Simulation summary

HSE06+D3 run on C2H6IBi (Pbca) finished: atomic volume = 15.7 A^3/atom
r2SCAN+D3(BJ) run on C6H6BIO2 (P-1), pressurized to 0.5 GPa finished: electron effective mass = 1.74 mₑ
LAK run on AlCu6Sn (P-6m2) (remark: doubtful: it includes the strain energy of another functional's geometry) finished: formation enthalpy = -0.01 eV/atom
MACE-MPA-0 (machine-learned potential) run on MnPt7 (I4/mmm) finished: G_H = 73.93 GPa, isotropic Young's modulus in the Voigt–Reuss–Hill (VRH) scheme = 201.5 GPa, elastic constant C11 = 313.8 GPa, elastic constant C12 = 217.3 GPa, elastic constant C13 = 206.6 GPa, elastic constant C33 = 312.1 GPa
PBEsol run on Cs2F6Ru (P-3m1) (remark: doubtful) finished: unit-cell edge length c = 5.031 angstrom; vs lab value: a = 6.23, c = 5 Å (hexagonal, X-ray powder diffraction)
MACE-MPA-0 (machine-learned potential) run on CsHgInSe2 (Cmme) (remark: without LO-TO splitting) finished: highest optical phonon frequency at Γ = 148 1/cm
LDA run on AsP2S6Tl (P2_1) (remark: doubtful: it includes the strain energy of another functional's geometry) finished: formation enthalpy = -0.32 eV/atom
HSE06 run on AsCdInS (R3m) finished: formation enthalpy = -0.54 eV/atom
PET-OMat-S (machine-learned potential) run on As4Ni3PdZr3 (Pm) finished: formation enthalpy = -0.80 eV/atom
MACE-MPA-0 (machine-learned potential) run on Pt3Se4 (C2/m) finished: atomic volume = 21.1 A^3/atom
PBEsol run on Sr4P2ClI (R-3m) finished: atomic volume = 31.2 A^3/atom
rev-vdW-DF2 run on Al4LuPd5 (P4/mmm) (remark: doubtful) finished: DOS within ~0.2 eV of E_F = 0.379 states/eV per atom
PBEsol run on HfN (P6_3/mmc), NiAs-type before relaxation finished: elastic constant C13 = 158.8 GPa, elastic constant C33 = 564.0 GPa, elastic constant C44 = 106.1 GPa, relative energy E_rel (reference: P63/mmc structure) = 346.1 meV/atom, isotropic Poisson ratio (VRH) = 0.272, isotropic aggregate V_P = 5.795 km s⁻¹; vs lab value: HfN (Fm-3m): Poisson's ratio 0.28 (sound velocity)
r²SCAN run on C3NTa6 (R3) finished: atomic volume = 12.7 A^3/atom
HSE12 run on Cd3SSe2 (P3m1) finished: theoretical E_gap = 1.92 eV
PET-OMat-S (machine-learned potential) run on Ta6Ni7 (R-3m) finished: atomic volume = 13.9 A^3/atom